DFT results

Ba2YInTe5 in Cmc21 by rVV10 → lattice constant a 4.597 Å, b 20.428 Å, lattice parameter c 14.324 Å [experiment: a = 4.514, b = 20.087, c = 14.093 Å (153 K, X-ray diffraction, on the paper's own axes)]
orthorhombic Ni4B3 in Pnma, no. 62 by DFT (LDA) → lattice constant a 11.689 Å, b 2.958 Å, lattice parameter c 6.425 Å [experiment: a = 11.954, b = 2.982, c = 6.568 Å (diffraction, on the paper's own axes)]
orthorhombic CsCdAuS2 in Cmme, no. 67 by DFT-HSE06 → lattice constant a 6.779 Å, b 14.201 Å, lattice parameter c 6.157 Å [experiment: a = 6.583, b = 14.055, c = 6.037 Å (diffraction, on the paper's own axes)]
orthorhombic CuSe3Br in Pmna, no. 53 by r²SCAN+D4 → lattice constant a 14.349 Å, b 4.653 Å, lattice parameter c 7.583 Å [experiment: a = 14.363, b = 4.488, c = 7.696 Å (diffraction, on the paper's own axes)]
KTP-type RbTiO(PO4) by MS2 → lattice constant a 12.971 Å, b 6.513 Å, lattice parameter c 10.547 Å [experiment: a = 12.963, b = 6.503, c = 10.562 Å (293 K, diffraction, on the paper's own axes)]
P-phase NaNbO3 by r²SCANh → lattice constant a 5.488 Å, b 5.565 Å, lattice parameter c 15.409 Å [experiment: a = 5.503, b = 5.568, c = 15.516 Å (diffraction, on the paper's own axes)]
rutile TiO2 in P42/mnm by rev-vdW-DF2 → lattice constant a 4.614 Å, lattice parameter c 2.956 Å [experiment: a = 4.59, c = 2.96 Å (powder, X-ray diffraction)]
Tl2O in R-3m by r²SCAN0 → lattice constant a 3.513 Å, lattice parameter c 39.637 Å [experiment: a = 3.516, c = 37.67 Å (trigonal)]